Simulation summary

| Formula | Space group | Case | Method | Remark | Result | experiment |
|---|---|---|---|---|---|---|
| Cd3HgTe4 | P-43m | - | PBE+D3 | - | θ_D from elastic constants 144.1 K | - |
| Mg2ZnSi3N6 | Cm | (010) surface, 13.8 Å film | PW91 | doubtful: it includes the strain energy of another functional's geometry | surface energy σ 0.90 J m⁻² | - |
| orthorhombic Mg2CdZn2Te5 | Imm2, orthorhombic | (010) surface, d_slab = 6.7 Å | PBEsol | - | computed band-gap energy 1.72 eV | - |
| tetragonal Cs2SiCl2F4 | I4/mmm, tetragonal | - | LDA | - | formation energy per atom -2.87 eV/atom | - |
| cubic MgZr3 | Pm-3m, cubic | - | PBEsol | - | formation energy per atom 0.02 eV/atom | - |
| TiO2 | - | (110) surface slab, ~10 Å thick | HSE03 | - | computed smallest valence-to-conduction band gap at the same k-point 2.647 eV | - |
| monoclinic YNbO4 | P2/c, monoclinic | (001) surface, d_slab = 8.0 Å | LDA | - | ionization potential 7.50 eV | - |
| cubic BaSrZrTiO6 | F-43m, cubic | - | PBE+U | doubtful: the cell and its end members may not have kept one structure | mixing energy relative to BaSrTi2O6 and BaSrZr2O6 in the R3m structure -6.183 meV/atom | - |
| MoS2 | - | Sb substituting for S in a sheet, 12.5% Sb | HSE03 | doubtful | work function Φ 5.25 eV | - |
| monoclinic IrPtPd2Si4 | Pm, monoclinic | neutral vacancy on the Pd sublattice (VPd) (next to 2 Pd, 2 Pt and 6 Si), 32-atom host supercell, chemical potentials taken from the elemental phases | r2SCAN+rVV10 | doubtful: it includes the strain energy of another functional's geometry | defect formation energy 2.25 eV | - |
| rhombohedral LiGaSe2 | R3m, rhombohedral | - | PET-OMAD-S+D3(BJ) (machine-learned potential) | - | elastic tensor component C44 10.70 GPa; isotropic Poisson ratio (VRH) 0.334; longitudinal wave velocity of the polycrystalline aggregate 3.656 km s⁻¹; polycrystalline shear wave velocity 1.824 km s⁻¹; θ_D from elastic constants 218.0 K | - |
| diamond-cubic Ge | Fd-3m | (001) surface, 5.7 Å film, hydrogen-capped | PBEsol | - | film thickness t between the outermost non-hydrogen atom centers 4.171 angstrom; minimum pair distance r_min (H atoms omitted) 2.439 angstrom | - |
| delta′-NbN | P63/mmc, hexagonal | N-site O (ON), site fraction 1/18 | PBE | - | electronic density of states near the Fermi level (within about 0.4 eV) 0.189 states/eV per atom | - |
| GaAlO3 | - | Sn substituting for Ga in a sheet, 1 in 7 | AM05 | doubtful: the moment doesn't fit the electron count, so bands are partly filled on this k-mesh | net spin magnetic moment per cell 0.777 μB; maximum spin magnetic moment on a single atom 0.174 μB | - |
| rock-salt NbC | Fm-3m | Si substituting for C, 6.25% Si | PBEsol | - | cell parameter a 4.493 angstrom; average distance from the impurity site to the 6 nearest atoms 2.409 angstrom; lattice volume change on a per-atom basis 3.141 % | - |
| MoO3-II | - | freestanding sheet, number of layers: 2 | SCAN | - | CBM depth below vacuum 6.93 eV | MoO3 (Pnma): electron affinity = 6.4 eV |
| monoclinic Ta3Zr2NbN3 | Cm, monoclinic | - | r2SCAN | - | average bond length from Nb to its 3 closest atoms 2.207 angstrom; average bond length from Zr to its 3 closest atoms 2.247 angstrom | - |
| MoTiC2 | P-6m2 | - | SevenNet-0 (machine-learned potential) | - | volume 12.2 Å³ per atom | - |
| orthorhombic HgB2CSi | Pmn21, orthorhombic | - | AM05 | - | electronic density of states near the Fermi level (within about 0.4 eV) 0.117 states/eV per atom | - |
| MgHg2S2Se | P3m1 | (11-20) surface, 4.3 Å film | PBE | - | surface energy σ 0.12 J m⁻² | - |
| TaWSi4 | Cmmm | (010) surface, 11.9 Å film | PBE | - | work function Φ 4.25 eV | - |
| Sn4TeSSe2 | - | freestanding sheet | LDA | doubtful: the cell and its end members may not have kept one structure | enthalpy of mixing from the two-dimensional end members Sn2SSe and Sn2TeSe of the same structure type 20.45 meV/atom | - |
| monoclinic IrNi7Ge2Si6 | Pm, monoclinic | - | PBE | - | cell parameter a 5.278 angstrom; b 3.397 angstrom; length of lattice vector c 11.53 angstrom | - |
| rhombohedral CdCl2 | R-3m, rhombohedral | freestanding sheet, 1L | rVV10 | - | formation energy per atom -1.21 eV/atom | - |
| Zr2Ta5C7 | P-1 | Hf substituting for Ta (site 1 of 3), 1 in 10 | PBEsol | - | electronic density of states near the Fermi level (within about 0.4 eV) 0.285 states/eV per atom | - |
| MgCl2 | - | freestanding sheet | r2SCAN+D3(BJ) | - | CBM depth below vacuum 1.54 eV | - |
| orthorhombic Hf2ZrMoPb2 | Immm, orthorhombic | (001) surface, d_slab = 15.1 Å | r2SCAN+SOC | - | work function Φ 4.08 eV | - |
| Co2Ni | P-3m1 | (0001) surface, 6.0 Å film | PBEsol | - | computed band-gap energy 0.00 eV | - |
| monoclinic MgGeO3 | C2/m, monoclinic | - | PBE | - | volume 10.5 Å³ per atom | MgGeO3 (C2/c): volume = 10.88 Å³/atom (293 K, diffraction) |
| BiSbSeTe2 | - | neutral Te vacancy (next to 2 Bi and 1 Sb) in a sheet, 20-atom cell, from the pure elements | PBEsol | - | defect formation energy 1.43 eV | - |
| Cs6AuCuO2 | P-6m2 | neutral O vacancy, 30-atom cell | HSE06 | - | computed width of the largest electronic gap close to E_F 1.702 eV; computed ε(lowest unoccupied) − ε(highest occupied) 0.434 eV; net spin magnetic moment per cell 2 μB; maximum spin magnetic moment on a single atom 0.049 μB | - |
| trigonal MgCd2O3 | P3m1, trigonal | - | r2SCAN | - | computed smallest valence-to-conduction band gap at the same k-point 0.689 eV | - |